Calculated properties

1. AgTaWMo (Pm): PET-OMat-S (machine-learned potential) cell volume per atom 17 Å3/atom
2. CuIrSiS₄ (Imma): PET-OMat-S (machine-learned potential) cell volume per atom 17 Å3/atom
3. MoS₃ (P6₃): PET-MAD-S 1.6 (machine-learned potential) cell volume per atom 20 Å3/atom
4. HfIrRhIn (I-4m2): rSCAN cell volume per atom 17 Å3/atom
5. quaternary Heusler CrFeCoGa (F-43m): PET-OMat-S (machine-learned potential) cell volume per atom 12 Å3/atom
6. Ruddlesden-Popper K₃Zn₂F₇, ε_biax = +0.8% in the (100) plane: optB88-vdW cell volume per atom 15 Å3/atom; vs experiment: unstrained K3Zn2F7 (I4/mmm): volume 14.60 Å³/atom (diffraction)
7. CdIn₂GeSbAs₃ (Cm), +1.5% strain applied along the [010] axis: SevenNet-l3i5 (machine-learned potential) cell volume per atom 30 Å3/atom
8. SrRuNi (Imma): HISS cell volume per atom 18 Å3/atom
9. ReMoS₃Te (P3m1), under 3 GPa: vdW-DF3-opt1 cell volume per atom 18 Å3/atom
10. ZnPb3S3Se (R3m): DFT (PBEsol) cell volume per atom 24 Å3/atom
11. BeCu₂GeSe₄ (I-42m): HSE06 hybrid DFT cell volume per atom 20 Å3/atom
12. MnRuCoAl (F-43m): DFT (PBEsol) cell volume per atom 12 Å3/atom
13. CdMg₄S₂Se₃ (R3m): r2SCAN+rVV10 cell volume per atom 25 Å3/atom
14. rock-salt MgTe: DFT (PBEsol) cell volume per atom 26 Å3/atom; vs experiment: MgTe (P63mc): volume 32.42 Å³/atom (diffraction)
15. ZnO (F-43m): DFT (PBEsol) cell volume per atom 12 Å3/atom; vs experiment: ZnO (P63mc): volume 11.90 Å³/atom (293 K, diffraction)
16. TiTa₂Nb₃ (P4/mmm), +1.5% strain applied along the [110] axis: DFT (PBEsol) cell volume per atom 17 Å3/atom
17. MgCdO₂ (Pmmn): DFT (PBEsol) cell volume per atom 11 Å3/atom
18. CsRb₂BiF₆ (R3): SevenNet-0 (machine-learned potential) cell volume per atom 24 Å3/atom
19. CaZn₃Ge (I4mm): PET-OMat-S (machine-learned potential) cell volume per atom 19 Å3/atom
20. Na₃Ba₃AsSb₂ (P-62m): PET-OMat-S (machine-learned potential) cell volume per atom 35 Å3/atom
21. Cu₃WAs₂ (P-4m2): r2SCAN+rVV10 cell volume per atom 14 Å3/atom
22. Li₂TlP (Fm-3m): MACE-MPA-0 (machine-learned potential) cell volume per atom 18 Å3/atom
23. ZnAgAl2 (P4/mmm): PET-OMat-S (machine-learned potential) cell volume per atom 16 Å3/atom
24. Ga₈SbP₇ (F-43m): DFT (PBEsol) cell volume per atom 21 Å3/atom